DFT results

Compound & Symmetry & System & experiment & Functional & Volume [Å³/atom] \\
\hline
GeS₃Sr & R32, no. 155 & - & - & PBE & 24 \\
LuO₇ScSi₂ & C2/c, no. 15 & C2 order with 33% unlike pairs & - & SevenNet-0 (machine-learned potential) & 12 \\
chalcopyrite CuInS₂ & - & -1% biaxial strain in the (001) plane & unstrained CuInS2 (I-42d): volume = 21.04 Å³/atom (diffraction) & PBE & 22 \\
InGa4P4Sb & R3m & -1% uniaxial strain along [0001] & - & PET-OMAD-S (machine-learned potential) & 23 \\